Calculated properties

LDA predicts that NbFeCo4 (No. 216) (remark: doubtful: it includes the strain energy of another functional's geometry) has a heat of formation of -0.11 eV per atom.
SevenNet-0 (machine-learned potential) gives Ga6N3P2As (Pm) a polycrystalline shear modulus in the Voigt-Reuss-Hill approximation of 25.93 GPa, a VRH-averaged elastic modulus E of 68.66 GPa, a highest zone-center phonon frequency of the computed cell of 384.5 cm^-1, a νH of 0.324, a Vickers hardness (empirical model) of 3.916 GPa and a polycrystalline longitudinal sound velocity of 4.502 km/s.
PET-MAD-S 1.6 (machine-learned potential) predicts that BaAuGa (No. 62) has a volume per atom of 25.8 Å³ per atom.
r²SCAN gives W2C3 (No. 63) a heat of formation of 0.87 eV per atom.
HSE06 predicts that Li2MnBr2Cl2 (No. 25) (periodic 2/2 multilayer) has a theoretical VBM–CBM gap of 4.38 eV.
RPA@r²SCAN gives BaZnBiH (No. 156) a heat of formation of -0.69 eV per atom.
LDA+SOC gives ordered RuPSe0.5S0.5 (No. 7) (periodic 2/2 multilayer) a theoretical VBM–CBM gap of 0.48 eV.
r²SCAN gives Ca2HfTiSb4 (P21/m) (2 + 2 superlattice) a theoretical VBM–CBM gap of 0.00 eV.
PET-MAD-S 1.6 (machine-learned potential) predicts that ordered Hf2In0.5Ga0.5C (No. 164) (periodic 3/3 multilayer) has a volume per atom of 16.8 Å³ per atom.
r²SCAN gives VZnAlGa (No. 25) (periodic 2/2 multilayer) a volume per atom of 14.2 Å³ per atom.
PBEsol predicts that ordered Cd0.5Hg0.5SnSe (No. 51) (periodic 2/2 multilayer) has a reflectivity at 589 nm of 63.60 %, an extinction coefficient k at 589 nm of 4.354, a 193 nm refractive index of 0.819 and an extinction coefficient k at 193 nm of 1.573.
HSE06 predicts that K6OSeS (P3m1) (1 + 1 superlattice) has a me* of 0.34 m0.
OFR2 predicts that V5Pd (No. 123) has a heat of formation of -0.09 eV per atom.
RPA@r²SCAN gives HfFeIrGa (No. 216) a heat of formation of -0.62 eV per atom.
EAM (force field) predicts that FeCoNi2 (P4/mmm) has a bulk modulus B of 161 GPa.
LDA+SOC gives purple plague (AuAl2) (No. 225) an electronic DOS in a window of about ±0.4 eV centered on the Fermi energy of 0.284 states/eV per atom.
LDA predicts that FeCo2Zn (No. 225) has a volume per atom of 10.6 Å³ per atom.
PBEsol gives Ni6SnSb (No. 164) (periodic 2/2 multilayer) a volume per atom of 12.4 Å³ per atom.
HSEsol predicts that a two-dimensional crystal of ZrSeHI (parallel-stacked bilayer, Se on top of Zr) has a theoretical smallest valence-to-conduction band gap at the same k-point of 0.991 eV.
Experimentally, MgS (Fm-3m) has a bulk modulus of 78.9 GPa (powder, high-pressure equation of state). BLYP+U gives wurtzite MgS (P63mc) a bulk modulus B of 52 GPa.
HSE06 gives MgCdSe2 (C2/m) (remark: doubtful: it includes the strain energy of another functional's geometry) a heat of formation of -0.99 eV per atom.
HSE12 gives Nb2Mo2C3 (No. 166) (periodic 2/2 multilayer) an electronic DOS in a window of about ±0.4 eV centered on the Fermi energy of 0.328 states/eV per atom.
LDA gives ordered RbZnAs0.5P0.5 (No. 187) (periodic 1/1 multilayer) a volume per atom of 25.4 Å³ per atom.
r²SCAN predicts that NaAgCdSe2 (No. 156) has a volume per atom of 24.1 Å³ per atom.
r²SCAN gives Pd2B (No. 58) an electronic DOS in a window of about ±0.4 eV centered on the Fermi energy of 0.255 states/eV per atom, a polycrystalline shear modulus in the Voigt-Reuss-Hill approximation of 48.37 GPa, a VRH-averaged elastic modulus E of 133.5 GPa, a νH of 0.380, a polycrystalline longitudinal sound velocity of 5.062 km/s and a polycrystalline transverse sound velocity of 2.226 km/s.
revTPSS gives Sr2InSi (Amm2) an electronic DOS in a window of about ±0.4 eV centered on the Fermi energy of 0.432 states/eV per atom.
PBEsol gives TiMnV4Mo2 (No. 59) (periodic 2/2 multilayer) a heat of formation of -0.08 eV per atom.
PBEsol gives Zr2CN (No. 47) (periodic 3/3 multilayer) a bulk modulus B of 251 GPa.
TPSS predicts that ordered NbSe0.5S0.5 (No. 25) (periodic 1/1 multilayer) has an electronic DOS in a window of about ±0.4 eV centered on the Fermi energy of 0.613 states/eV per atom.
r²SCAN predicts that CrMnP2 (No. 31) has an electronic DOS in a window of about ±0.4 eV centered on the Fermi energy of 0.352 states/eV per atom, a spin polarization around the Fermi energy of -37.57 % and a max. atomic spin moment ms of 2.186 Bohr magnetons.
PBEsol predicts that Li2RuIrNi2Ga2 (No. 115) (periodic 2/2 multilayer) has a volume per atom of 12.0 Å³ per atom.
PBEsol predicts that Ba2ZrPbO6 (No. 12) (remark: doubtful) has a harmonic average of the effective mass of holes over crystal directions of 1.768 m0.